Calculated properties

Calculations on Hf3Mn3Ru4Ir2 [P4/mmm] with PBEsol yield an E$_{form}$ of -0.37 eV/atom.
Calculations on HfRhNiZn [I$\bar{4}$m2] with OFR2 yield an E$_{form}$ of -0.61 eV/atom.
Calculations on SnPb$_5$Se$_5$Te [P3m1] with HSE12s yield a computed direct gap E$_g$,dir of 0.619 eV.
Calculations on Sr$_2$Cu$_2$CdGe$_3$ [Amm2] with optB88-vdW yield an average volume per atom of 22.9 Å3/atom.
With PBEsol, we obtain for LuNiF$_5$ [C2/c] (remark: doubtful) an electron effective mass of 4.26 mₑ.
With PBEsol, we obtain for L12 PtCo$_3$ ((110) plane strained biaxially by -1.6%) an average in-plane normal stress (+ tensile, − compressive) of -8.102 GPa.
With r2SCAN-L, we obtain for K6H2ClF3 [Cm] a computed electronic band gap of 3.79 eV.
Calculations on Fe$_2$ZnSn$_4$ [R$\bar{3}$m] with PBEsol (remark: not the ground state) yield an E$_{form}$ of 0.07 eV/atom.
Calculations on Fr$_4$CdP$_2$ [R$\bar{3}$m] with PET-MAD-S 1.6 (machine-learned potential) yield a bulk modulus of 17 GPa.
Calculations on NaCl-type cobalt mononitride with RPA@r2SCAN yield an energy relative to zinc blende of 144.1 meV per atom.
Calculations on Ti$_2$Rh$_2$Co$_2$ZnAl [Fmm2] with MS-B86bl yield a computed electronic band gap of 0.00 eV.
With WC, we obtain for MnAlSn [P4/nmm] (parallel spin alignment) a highest spin moment of any atom of 1.970 μB.
Calculations on Hf$_3$Mo$_4$N$_7$ [C2/m] (same cell size and shape as Hf$_3$V$_4$N$_7$) with r2SCAN yield an average DOS within approximately ±0.4 eV of the Fermi level of 0.427 states/eV per atom.
Calculations on MgHgPb$_2$As$_4$ [I$\bar{4}$] with r2SCAN yield an average volume per atom of 29.7 Å3/atom.
With LDA, we obtain for CBrAs [R3m] an electron effective mass of 0.77 mₑ.
Calculations on Au5Ag4Bi [P3m1] with r2SCAN yield a theoretical density of 12.80 g/cm3, a mean nearest-neighbour distance of 2.762 Å, a lattice parameter along the a axis of 4.529 Å, a unit-cell parameter c of 11.87 Å and an avg. 1NN shell distance (Ag site) of 2.969 Å.
Calculations on LaInS$_2$ [R$\bar{3}$m] ((0001) plane strained biaxially by -3%) with PBEsol yield an average volume per atom of 26.7 Å3/atom.
Calculations on Cs$_2$IrF$_5$ [P4/mmm] with HSE06 yield a computed electronic band gap of 2.42 eV.
Calculations on Hg$_5$PbS$_3$Se$_3$ [P3m1] with r2SCAN yield an average volume per atom of 29.2 Å3/atom.
With HSE06, we obtain for Cd5S3SeTe [R3m] (at 8 GPa) a computed electronic band gap of 0.00 eV.
With SCAN+rVV10, we obtain for LaCsSe2 [R-3m] an E$_{form}$ of -2.06 eV/atom.
Calculations on Ni$_2$Co$_3$Cu$_3$Al$_2$ [Pm] with EAM (force field) yield a minimum optical phonon frequency ω$_{min}$ at the Γ point (imaginary modes negative) of 62.65 1/cm.
Calculations on rock-salt indium nitride [Fm$\bar{3}$m] with r2SCAN yield a total energy with respect to the R3m structure of 163.9 meV per atom.
Calculations on D03-ordered triiron aluminide with vdW-DF-cx (remark: doubtful: it includes the strain energy of another functional's geometry) yield an E$_{form}$ of -0.19 eV/atom. Experimentally, Fe3Al (Fm-3m) has a formation enthalpy of -78 kJ/mol (assessed experimental data).